crystal & space group & measured & functional & remark & result \\
\hline
C$_4$H$_{12}$Si & Pnma & - & TM & - & calculated min. direct gap 5.825 eV \\
double perovskite barium manganese tungstate & Fm-3m & ordered moment = 4.5 μB (for Mn, give or take 0.1, at 2 K, by neutron diffraction, on a powder) & AM05 & not the ground state & max. atomic spin moment m$_s$ 4.048 μB \\
PbGa$_2$Se$_2$Te$_2$ & Cccm & - & SCAN+rVV10 & - & atomic volume 29.1 Å³/atom \\
intermetallic PdAg & Pmmn & - & MS1 & - & atomic volume 15.7 Å³/atom \\